First-principles data

compound & symmetry & case & functional & result & lab value \\
\hline
ZrSnO4 & Cmmm & - & DFT-LDA & lattice parameter along the a axis 6.752 Å; b 6.817 Å; length of lattice vector c 3.198 Å & - \\
ordered W0.5Mo0.5Si2 & C2/m & - & DFT (PBEsol) & lattice parameter along the a axis 8.458 Å; b 3.200 Å; length of lattice vector c 6.400 Å; volumetric mass density 8.121 g/cc; average nearest-neighbor distance 2.595 Å; lattice parameter β (conventional cell) 112.2 degrees & - \\
Ga2AlAs3 & P3m1 & Se substituting for As (next to 3 Al and 1 Ga), 1 in 12 & DFT (PBEsol) & lattice parameter along the a axis 4.047 Å; length of lattice vector c 9.842 Å; doped-site bond distance d_avg, averaged over the 4 nearest neighbours 2.563 Å; volumetric strain based on volume per atom 1.127 % & - \\
ordered Hf0.75Zr0.25S2 & P-3m1 & - & rVV10 & lattice parameter along the a axis 3.677 Å; length of lattice vector c 23.38 Å & - \\
LaCuOTe & P4/nmm & - & r2SCAN meta-GGA & lattice parameter along the a axis 4.176 Å; length of lattice vector c 9.375 Å & a = 4.181, c = 9.344 Å \\
Li2AuP & P6_3/mmc & - & DFT (PBE) & lattice parameter along the a axis 4.294 Å; length of lattice vector c 7.790 Å; volumetric mass density 6.457 g/cc; average nearest-neighbor distance 2.528 Å; minimum interatomic distance 2.479 Å & - \\
MnCoPtNi & Pmm2 & - & DFT (PBEsol) & lattice parameter along the a axis 2.645 Å; b 3.580 Å; length of lattice vector c 5.184 Å; volumetric mass density 12.44 g/cc; average nearest-neighbor distance 2.473 Å; minimum interatomic distance 2.424 Å & - \\
ordered In0.375Al0.625P & Cm & - & DFT (PBEsol) & lattice parameter along the a axis 26.02 Å; b 3.973 Å; length of lattice vector c 6.881 Å & - \\
Fe4Pt5Ni7 & Cmm2 & Ir replacing Pt (site 4 of 4), dopant: Ir, 10% & DFT (PBEsol) & lattice parameter along the a axis 7.220 Å; b 7.388 Å; length of lattice vector c 7.355 Å; doped-site bond distance d_avg, averaged over the 12 nearest neighbours 2.572 Å; volumetric strain based on volume per atom -0.309 % & - \\
defect chalcopyrite ZnIn2Se4 & - & ε_biaxial = -1%, strain plane (001) & DFT (PBE) & lattice parameter along the a axis 5.751 Å; length of lattice vector c 11.88 Å & unstrained ZnIn2Se4 (defect chalcopyrite, I-4): a = 5.711, c = 11.42 Å (298 K) \\
HfSnSi2O8 & I-4m2 & B substituting for Si (site 1 of 2), 1 in 6 & DFT (PBEsol) & lattice parameter along the a axis 6.541 Å; length of lattice vector c 5.935 Å; doped-site bond distance d_avg, averaged over the 4 nearest neighbours 1.494 Å; volumetric strain based on volume per atom -1.308 % & - \\
Al4SiO8 & C2/m & - & DFT (PBEsol) & lattice parameter along the a axis 11.78 Å; b 2.865 Å; length of lattice vector c 9.053 Å; volumetric mass density 3.518 g/cc; average nearest-neighbor distance 1.770 Å; lattice parameter β (conventional cell) 125.4 degrees & Al4SiO8 (2:1 mullite, Pbam): density = 3.125 g/cm³ (298 K, X-ray diffraction) \\
ordered Sb2Se1.5Te1.5 & - & Cl replacing Te (site 3 of 3) in a sheet, 1 in every 6 substituted & r2SCAN meta-GGA & lattice parameter along the a axis 4.132 Å; b 7.351 Å; thickness between the outermost atoms 7.084 Å; relative variation of the area per atom 1.158 % & - \\
Ta3NbO10 & Cm & - & DFT (PBE) & lattice parameter along the a axis 7.736 Å; b 7.775 Å; length of lattice vector c 6.856 Å & - \\
ordered Hf0.2Ti0.8N & R-3m & C replacing N (site 3 of 3), dopant: C, 6.67% & r2SCAN meta-GGA & lattice parameter along the a axis 3.047 Å; length of lattice vector c 37.21 Å; doped-site bond distance d_avg, averaged over the 6 nearest neighbours 2.115 Å; volumetric strain based on volume per atom 0.435 % & - \\
Al2PAs & P3m1 & Sn substituting for As, 1 in 9 & DFT (PBE) & lattice parameter along the a axis 3.975 Å; length of lattice vector c 6.588 Å; doped-site bond distance d_avg, averaged over the 4 nearest neighbours 2.612 Å; volumetric strain based on volume per atom 1.461 % & - \\